Simulation summary

Compound & Space group & System & Method & Remark & Result & experiment \\
\hline
Ga2AlF7 & Cmcm & - & r²SCAN+rVV10 & - & ρ 4.32 g/cm^3; ΔE vs. competing phases 239 meV atom⁻¹; cohesion energy 4.50 eV atom⁻¹ & - \\
trigonal SrLaIn$_{2}$As$_{3}$ (strontium lanthanum indium arsenide) & P3m1, #156 & - & r2SCAN meta-GGA & - & ρ 5.55 g/cm^3; ΔE vs. competing phases 33 meV atom⁻¹; cohesion energy 3.80 eV atom⁻¹ & - \\
hexagonal TaHS$_{2}$ & P6$_{3}$/mmc, #194 & - & r²SCAN+rVV10 & - & cell volume per atom 15.2 Å³ per atom & - \\
FeRh2Zn & I4/mmm & - & r2SCAN meta-GGA & - & E$_{f}$ -0.38 eV atom⁻¹ & - \\
Ra2ZnTeO6 & Fm-3m & - & r2SCAN meta-GGA & - & net magnetization 0.00 Bohr magnetons per atom & - \\
PtSi & I4/mmm & - & r2SCAN meta-GGA & - & E$_{f}$ -0.44 eV atom⁻¹ & PtSi (Pnma): formation enthalpy -120 kJ/mol, or -0.62 eV/atom (298.15 K) \\
trigonal ordered Ga$_{0.5}$Al$_{0.5}$Cl$_{3}$ & P-31m, #162 & - & r²SCAN+rVV10 & - & calculated minimum vertical gap between the valence and conduction bands 4.38 eV & - \\
TmNi4P2 & P42/mnm & - & r2SCAN meta-GGA & 4f moments left out & net magnetization 0.00 Bohr magnetons per atom & - \\
monoclinic MgPtO$_{2}$(OH)$_{2}$ & C2/m, #12 & - & HSE06 hybrid DFT & - & calculated band gap E$_{g}$ 3.60 eV & - \\
HfGe2O6 & C2/c & - & r²SCAN+rVV10 & - & ρ 5.58 g/cm^3; ΔE vs. competing phases 117 meV atom⁻¹; cohesion energy 5.98 eV atom⁻¹ & - \\
AlCrO3 & P63/mmc & - & r2SCAN meta-GGA & - & shear modulus of elasticity 121 GPa; Young's modulus of elasticity 309 GPa & - \\
Sc2MoAl3 & R-3m & (02-21) surface & r2SCAN meta-GGA & - & specific surface energy 1.77 J/m² & - \\
Y8HfN8F2 & R3m & - & r²SCAN+rVV10 & - & shear modulus of elasticity 103 GPa; Young's modulus of elasticity 250 GPa & - \\
monoclinic Ag$_{3}$As$_{2}$O$_{7}$ & P2$_{1}$/c, #14 & - & r2SCAN meta-GGA & - & cell volume per atom 14.5 Å³ per atom & - \\
orthorhombic Cs$_{2}$GeCl$_{4}$ (101) surface & P2$_{1}$2$_{1}$2, #18 & - & r²SCAN+rVV10 & - & specific surface energy 0.19 J/m² & - \\
AgBiI4 & P4122 & - & r²SCAN+rVV10 & - & cell volume per atom 37.9 Å³ per atom & - \\
tetragonal ZnMn$_{3}$Al$_{8}$O$_{16}$ (zinc manganese aluminum oxide) & P-4m2, #115 & - & r²SCAN+U & - & bulk modulus B$_{0}$ 203 GPa & - \\
SrPd7ClF15 & R3 & - & r2SCAN meta-GGA & - & calculated band gap E$_{g}$ 0.80 eV & - \\
(AsH3)(H2S)7(As4S4)4 & P1 & - & r²SCAN+rVV10, without spin-orbit coupling, averaged at 300 K, over all directions & - & average effective mass of holes 2.76 m0 & - \\
hexagonal Ag$_{3}$CuS$_{3}$ (silver copper sulfide) & P6$_{3}$/m, #176 & NM calculation & r2SCAN meta-GGA & - & ρ 4.44 g/cm^3; cohesion energy 3.06 eV atom⁻¹; total density of states (TDOS) at E$_{F}$ 0.507 per eV per atom & - \\
rhombohedral YInTe$_{2}$ (yttrium indium telluride) & R-3m, #166 & carriers: both & HSE06 with spin-orbit coupling where it matters, at 300 K & - & conduction-band DOS effective mass from HSE06 2.22 m0; HSE06 hole DOS mass 0.16 m0 & - \\
LiCu3AlSbO6 & P6322 & (10-10) surface & r2SCAN meta-GGA & - & ionisation energy 4.65 eV & - \\
monoclinic Bi$_{4}$Ga$_{5}$Rh$_{3}$O$_{18}$ (bismuth gallium rhodium oxide) & P2, #3 & - & HSE06 hybrid DFT & - & calculated minimum vertical gap between the valence and conduction bands 2.75 eV & - \\
triclinic Cd$_{15}$ZnSe$_{16}$S$_{16}$ & P1, #1 & - & G0W0 with spin-orbit coupling & - & calculated band gap E$_{g}$ 1.91 eV & - \\
orthorhombic Cs$_{3}$SbO$_{4}$ & Pmmn, #59 & - & DD-r²SCANH with spin-orbit coupling & - & calculated band gap E$_{g}$ 6.54 eV & - \\
cubic LiIn$_{5}$Se$_{8}$ (lithium indium selenide) & P4$_{3}$32, #212 & - & r²SCAN+rVV10 & - & shear modulus of elasticity 20 GPa; Young's modulus of elasticity 55 GPa & - \\
monoclinic KNaBi$_{2}$Se$_{4}$ (potassium sodium bismuth selenide) & P2/m, #10 & - & r²SCAN+rVV10 & - & hydrogenic donor binding energy 3.9 meV; a$_{B}$* of a hydrogen-like donor 53.6 Å; ε$_{static}$ (point-charge screening) 36.3 & - \\
Cu2Sc2O5 & Pna21 & (110) surface & r²SCAN+U+rVV10 & - & ionisation energy 4.95 eV & - \\
Ni8O9 & P-31m & - & r²SCAN+U & - & shear modulus of elasticity 82 GPa; Young's modulus of elasticity 213 GPa & - \\
monoclinic Ag$_{6}$Mg$_{3}$P$_{4}$S$_{16}$ & Pc, #7 & - & r²SCAN+rVV10 & - & net magnetization 0.00 Bohr magnetons per atom & - \\
SrCa3CdO5 & Immm & - & r2SCAN meta-GGA & - & shear modulus of elasticity 59 GPa; Young's modulus of elasticity 147 GPa & - \\
CrTi2O6 & Cmmm & - & r2SCAN meta-GGA & the magnetic order is undecided & max. atomic moment 1.90 Bohr magnetons; μ$_{0M}$ 0.26 T; absolute spin polarisation at the Fermi level 100 %; energy of the lowest non-ferromagnetic order relative to the ferromagnetic state 1 meV per magnetic atom & - \\